monoclinic Ge₅Si in Cm, #8, indium atom occupying a germanium lattice site (In_{Ge}) (next to 2 Ge and 2 Si), (001)-oriented, in-plane biaxial strain of +1%, 1 of 25 sites doped; DFT (PBEsol); unit-cell edge length a 6.912 Å; unit-cell edge length b 12.09 Å; c lattice constant 4.036 Å; average distance from the dopant site to its 4 nearest neighbors 2.562 Å; atomic volume change ΔΩ/Ω0 0.788 %
Ag3Cu3Sn2 in Pm; DFT (PBEsol); density of electronic states g(E) within roughly 0.4 eV on either side of the Fermi level 0.260 states/eV per atom
hexagonal YSeH in P6̄m2, #187; DFT (PBEsol); unit-cell edge length a 3.789 Å; c lattice constant 3.846 Å; ρ_calc 5.865 g/cm3; average nearest-neighbor distance 2.429 Å; shortest interatomic contact 2.188 Å; vs lab value: a = 3.833 Å
tetragonal AgCu₂AuSn₂ in I4mm, #107; PET-MAD-S 1.6 (machine-learned potential); formation energy per atom 0.03 eV/atom
SnGeO4 in I-4m2; WC; hole effective mass (harmonic mean over directions) 2.968 m_0
orthorhombic ordered W₀.₅Mo₀.₅ in Cmmm, #65, (1 0 0) face, 9.4 Å slab; WC; work function 4.10 eV
Ti2CO2 in I-4m2, (100) surface, 6.5 Å film; DFT (PBEsol); average nearest-neighbor distance 1.826 Å; film thickness measured between the outermost atomic centers 5.707 Å; shortest interatomic contact 1.436 Å
trigonal WMoS₃Se in P3m1, #156, tantalum atom occupying a tungsten lattice site (Ta_{W}) (site 1 of 2), 1 of 6 replaced; PBE+D3(BJ); energy of substitution -0.54 eV
trigonal HfZr₂N₃ in P3̄m1, #164, (101̄0) face, 11.1 Å slab; optB86b-vdW; density of electronic states g(E) within roughly 0.2 eV on either side of the Fermi level 0.394 states/eV per atom
rhombohedral NaBiS₂ in R3̄m, #166; DFT (PBEsol); computed bandgap 1.39 eV; vs lab value: NaBiS2 (alloy, Fm-3m): band gap 1.4 eV (nanostructure, optical absorption)
cubic Cu₃Ni in Pm3̄m, #221; DFT (PBE); density of electronic states g(E) within roughly 0.4 eV on either side of the Fermi level 0.542 states/eV per atom
rhombohedral ordered AlP₀.₅As₀.₅ in R3m, #160, (112̄0) face, 3.9 Å slab; DFT (PBEsol); average nearest-neighbor distance 2.336 Å; film thickness measured between the outermost atomic centers 2.576 Å; shortest interatomic contact 2.292 Å
orthorhombic In₃Ga₂PAs₄ in Imm2, #44, (1 0 0) face, 4.2 Å slab; DFT-LDA (remark: doubtful: it includes the strain energy of another functional's geometry); surface energy γ 0.58 J/m2
rhombohedral Al₄C₃; DFT-LDA; computed widest band gap in the vicinity of the Fermi level 1.300 eV; computed energy gap between occupied and unoccupied states 1.300 eV; vs lab value: band gap 2.3 eV (single crystal, optical absorption)
FeB, (001) thin film, ~7 Å thick, outermost B replaced by P; DFT (PBEsol); average nearest-neighbor distance 2.012 Å; vertical height h between the lowest and highest atoms 6.793 Å; nearest-neighbour distance from a substitution site to the rest of the slab 2.182 Å
InGaSe2 in P3m1, sheet, 1 layer; optB86b-vdW (remark: doubtful); electron affinity 4.61 eV